DFT results

PdNiSi2 (Pmn21) by PET-OMat-S (machine-learned potential) => bulk modulus 150 GPa
CaF2-type CoSi<sub>2</sub>, (001) in-plane biaxial strain of +1% by SCAN => computed VBM–CBM gap 0.0 eV
CsRbSnClI5 (Imm2) by r²SCAN => mean atomic volume 44 Å³/atom
In<sub>2</sub>NP (P3m1) by PBE => bulk modulus 76 GPa
AlPS<sub>4</sub> (P-42c) by PBE+D3(BJ) => ε(0) 6
YInAl<sub>2</sub>N<sub>4</sub> (Cm) by r²SCAN => CBM effective mass 0.24 m0
WS<sub>2</sub>, atomically thin sheet, uniaxial Δa/a<sub>0</sub> = +1.5%, with a the shortest lattice vector by GFN1-xTB (tight binding) => computed VBM–CBM gap 2.1 eV
cubic BaZrO<sub>3</sub> (Pm-3m), (001) in-plane biaxial strain of -0.75% by PBEsol => mean atomic volume 15 Å³/atom [measured: unstrained BaZrO3 (Pm-3m): volume 14.73 Å³/atom (diffraction)]
NbMoN<sub>2</sub> (P-3m1) by LDA => a-axis length 2.882 Å, unit cell dimension c 11.16 Å, calculated density 8.973 g/cc, mean NN distance 2.160 Å, min. Mo–1NN distance 2.153 Å, distance from Mo to its farthest first-shell neighbor 2.166 Å
ordered CrW<sub>0.5</sub>Mo<sub>0.5</sub>N<sub>2</sub> (P3m1), +2.4% (0001) biaxial strain, out-of-plane dimension fixed by PBE => mean NN distance 2.116 Å, min. N–1NN distance 2.068 Å, distance from N to its farthest first-shell neighbor 2.233 Å
Fe<sub>5</sub>CdO<sub>8</sub> (F-43m) by WC => density of states within about 0.4 eV of the Fermi energy 0.469 states/eV per atom, spin polarization near E<sub>F</sub> -46.29 %, maximum local spin moment 3.628 Bohr magnetons
BaSr<sub>2</sub>Cr<sub>3</sub>O<sub>9</sub> (P1) by r²SCAN => maximum local spin moment 2.090 Bohr magnetons